Crystal; Symmetry; System; Method; Result; experiment
lanthanum indium bismuth telluride LaIn₂BiTe₄; P2/m; under biaxial strain of +3.6% in the (001) plane, other dimensions fixed; HISS; "theoretical lowest direct bandgap 1.169 eV; total energy per atom referenced to zero strain 20.93 meV atom⁻¹; mean in-plane normal stress in the tension-positive convention 2.397 GPa"; -
SnSSe; Pmn2₁; -; HSE06+D3(BJ); theoretical lowest direct bandgap 1.618 eV; -
Cd₂InPN₄; Pmn2₁; in the Mg₂InPN₄ lattice; EV93; theoretical lowest direct bandgap 1.131 eV; -
aluminum hafnium tantalum oxide AlHfTaO₆; P4₂nm; in the ScHfTaO₆ lattice; HSE; theoretical lowest direct bandgap 4.396 eV; -
high-pressure clinoenstatite (MgSiO3); C2/c; at 4 GPa; DD-PBE0; theoretical lowest direct bandgap 8.837 eV; MgSiO3 (enstatite, Pbca) at ambient pressure: band gap 8.8 eV (300 K, normal-incidence specular reflectance)
aluminum tantalum oxide Al₃TaO₇; C222₁; -; HSEsol; theoretical lowest direct bandgap 4.646 eV; -
strontium magnesium bismuth hydride SrMgBiH; P4/nmm; -; rSCAN; theoretical lowest direct bandgap 1.282 eV; -
indium aluminum phosphide InAlP₂; I4̄2d; +3% equibiaxial strain in (001); LAK; theoretical lowest direct bandgap 2.081 eV; Al0.5In0.5P (alloy, F-43m): smallest direct gap 2.69 eV (film, 5 K)
AuAs₃O₈; C2/m; -; r²SCAN; theoretical lowest direct bandgap 1.258 eV; -
magnesium cadmium zinc selenide MgCd₃Zn₂Se₆; P3m1; -; LMBJ; theoretical lowest direct bandgap 2.232 eV; -
SiGe; P-3m1; -; M05; theoretical lowest direct bandgap 1.681 eV; -
R-Nb2O5; C2/m; -1% uniaxial strain along [010]; HSE; theoretical lowest direct bandgap 4.408 eV; unstrained Nb2O5 (orthorhombic, Pbam): band gap 3.5 eV